DFT results

When orthorhombic GeS [Pnma, no. 62] (+1.6% uniaxial strain along [001]) is calculated with r2SCAN+rVV10, the computed smallest direct gap is 1.334 eV. Experimentally, unstrained GeS (Pnma) has a smallest direct gap of 1.7 eV (single crystal, 20 K, photoreflectance).
We ran HSE06 on GaSbNP [P3m1] (on the lattice of GaAlNP) (remark: without LO-TO splitting) and found that its highest zone-center phonon frequency is 675 cm-1.
We ran SCAN on Ge$_3$Si$_2$ [Imm2, no. 44] and found that its formation energy is 0.03 eV/atom.
When Sc$_2$SbSe [P$\bar{6}$m2, no. 187] is calculated with PBEsol, the lowest optical phonon at the zone centre (negative if imaginary) is 134.1 cm⁻¹, the resistivity from phonons at 300 K (in the basal plane) is 26.90 μΩ cm, the resistivity from phonons at 300 K (along c) is 32.27 μΩ cm, the electron-phonon coupling constant λ is 0.226 and the electrons' mean free path at 300 K is 7.599 nm.
When Ba$_2$Mg$_2$CuAg [Imma, no. 74] is calculated with r²SCAN, the mean distance from Ag to its 4 nearest neighbours is 2.870 Å.
When Mg$_6$InAl [P4/mmm, no. 123] is calculated with optB88-vdW, the volume is 21.7 Å³/atom.
We ran PBE0 on KNaAg2C4N4 [P2/m] (at 8 GPa) and found that its computed smallest direct gap is 4.367 eV.
We ran LDA on B2 RhAl (-2% biaxial strain in the (111) plane) and found that its lowest optical phonon at the zone centre (negative if imaginary) is 275.6 cm⁻¹.